CoAl2O4 (Fd-3m); PBEsol (remark: not the ground state; without LO-TO splitting); highest optical phonon frequency at Γ: 753 cm^-1 [measured: highest zone-centre phonon = 755 cm⁻¹ (single crystal, Raman)]
trigonal ordered GaSe0.25S0.75 (P3m1, #156), (0001) in-plane biaxial strain of +1.5%, no out-of-plane cell relaxation; PBE+D3(BJ) (remark: without LO-TO splitting); highest optical phonon frequency at Γ: 339 cm^-1
orthorhombic HfWO5 (Pmma, #51); r²SCAN (remark: without LO-TO splitting); highest optical phonon frequency at Γ: 978 cm^-1
hexagonal PtAu (P-6m2, #187), +0.75% (0001) biaxial strain; PET-OMAD-S (machine-learned potential) (remark: without LO-TO splitting); highest optical phonon frequency at Γ: 168 cm^-1
monoclinic ScGaO3 (Cm, #8); PBEsol (remark: without LO-TO splitting); highest optical phonon frequency at Γ: 730 cm^-1
NaBiZr2O6 (R3); MACE-MPA-0 (machine-learned potential) (remark: without LO-TO splitting); highest optical phonon frequency at Γ: 735 cm^-1
rhombohedral RbLaS2 (R-3m, #166), +2.4% (10-10) biaxial strain; r²SCAN (remark: without LO-TO splitting); highest optical phonon frequency at Γ: 238 cm^-1
B4 MgO, applied [1-100]–[11-20] shear of +1.12%; PBEsol (remark: without LO-TO splitting); highest optical phonon frequency at Γ: 528 cm^-1 [measured: unstrained MgO (rocksalt, Fm-3m): highest zone-centre phonon = 396 cm⁻¹ (single crystal, 300 K, infrared spectroscopic ellipsometry)]
orthorhombic NbV (Cmmm, #65), -1.2% (010) biaxial strain; MACE-MPA-0 (machine-learned potential) (remark: without LO-TO splitting); highest optical phonon frequency at Γ: 201 cm^-1
orthorhombic Cd2SbVAs4 (Pmm2, #25); PET-OMAD-S+D3(BJ) (machine-learned potential) (remark: without LO-TO splitting); highest optical phonon frequency at Γ: 377 cm^-1
monoclinic RuPtInSb (Cm, #8); SevenNet-l3i5 (machine-learned potential) (remark: without LO-TO splitting); highest optical phonon frequency at Γ: 191 cm^-1
rhombohedral KLuS2 (R-3m, #166), at a pressure of 2 GPa; PBE (remark: without LO-TO splitting); highest optical phonon frequency at Γ: 284 cm^-1 [measured: KLuS2 (R-3m) at ambient pressure: highest zone-centre phonon = 287 cm⁻¹ (single crystal, 300 K, Raman)]
L12 PtFe3 (Pm-3m, #221); PET-OMat-S (machine-learned potential) (remark: without LO-TO splitting); highest optical phonon frequency at Γ: 264 cm^-1
rhombohedral InAlO3 (R-3c, #167); PBE (remark: without LO-TO splitting); highest optical phonon frequency at Γ: 680 cm^-1
GaAlBi2 (P3m1); PBE (remark: without LO-TO splitting); highest optical phonon frequency at Γ: 267 cm^-1
hexagonal BaTiO3 (P63/mmc); PBEsol (remark: without LO-TO splitting); highest optical phonon frequency at Γ: 776 cm^-1 [measured: BaTiO3 (P4mm): highest zone-centre phonon = 519 cm⁻¹ (polycrystal, Raman)]
trigonal ordered GaSe0.625S0.375 (P3m1, #156); PET-OMat-S+D3(BJ) (machine-learned potential) (remark: without LO-TO splitting); highest optical phonon frequency at Γ: 326 cm^-1
tetragonal ordered Sn0.5Si0.5C (P-4m2, #115); PBE (remark: without LO-TO splitting); highest optical phonon frequency at Γ: 690 cm^-1
trigonal ordered GaTe0.25Se0.5S0.25 (P3m1, #156); r2SCAN+D4 (remark: without LO-TO splitting); highest optical phonon frequency at Γ: 319 cm^-1
tetragonal PtSi (P4/nmm, #129); PET-OMat-S (machine-learned potential) (remark: without LO-TO splitting); highest optical phonon frequency at Γ: 373 cm^-1
hexagonal LiNbO2 (P6_3/mmc, #194), +1% (0001) biaxial strain; MACE-MPA-0 (machine-learned potential) (remark: without LO-TO splitting); highest optical phonon frequency at Γ: 521 cm^-1
tetragonal ordered Hf0.5Zr0.5O2 (P4/mmm, #123); PBEsol (remark: without LO-TO splitting); highest optical phonon frequency at Γ: 690 cm^-1
SrCaZr2O6 (P4/mmm); rigid-ion Morse (force field) (remark: without LO-TO splitting); highest optical phonon frequency at Γ: 950 cm^-1
orthorhombic ordered VTa0.5Nb0.5O4 (C222, #21); SevenNet-0 (machine-learned potential) (remark: without LO-TO splitting); highest optical phonon frequency at Γ: 811 cm^-1